Simulation summary

Compound & Symmetry & System & Theory & Remark & Average volume per atom [Å^3/atom] & experimental value \\
\hline
Ba0.75Sr0.25Gd2O4 & Pnma & random solid solution & r²SCAN & - & 16 & - \\
Bi1.25Gd0.75Sn2O7 & Fd-3m & random solid solution & r²SCAN & The cell didn't keep the structure that is given, since the atoms of one kind of site moved 0.27 Å together, so its values are those of a distorted form & 14 & - \\
Gd3Al5O12 garnet & - & - & r²SCAN & - & 11 & - \\
Zn0.378Pb0.622Se & Fm-3m & random solid solution & r²SCAN+rVV10 & The cell didn't keep the structure that is given, since its atoms moved up to 1.2 Å from their sites, so its values are those of a distorted form & 27 & - \\
BaNi2(AsO4)2 & R-3 & - & r²SCAN+U & - & 13 & volume = 12.82 Å³/atom (diffraction) \\
platinum pyrophosphate & P21/c & - & r²SCAN & - & 12 & volume = 12.11 Å³/atom (diffraction) \\
NiSnBr6 & P-31c & - & r²SCAN+U+rVV10 & - & 28 & - \\
Sc3SiSe2 & C2/c & - & r²SCAN & - & 20 & - \\
Mo0.062In0.938P & F-43m & random solid solution & r²SCAN+rVV10 & - & 25 & - \\
V0.5Nb1.5CAs & P63/mmc & random solid solution & r²SCAN & - & 14 & - \\
AgIn0.5Ga0.5Te2 & I-42d & random alloy & r²SCAN+rVV10 & - & 32 & - \\
P2Se & P21/m & - & r²SCAN+rVV10 & - & 21 & - \\
Y3C4 & P4/mnc & - & r²SCAN & - & 15 & - \\
Pd0.125Ge0.875S & Pnma & random solid solution & r²SCAN+rVV10 & The cell didn't keep the structure that is given, since its atoms moved up to 1.1 Å from their sites, so its values are those of a distorted form & 21 & - \\
Ti0.75Sc0.25Pd2In & Fm-3m & random solid solution & r²SCAN & - & 17 & - \\
Ba4S3 & R-3m & - & r²SCAN+rVV10 & - & 38 & - \\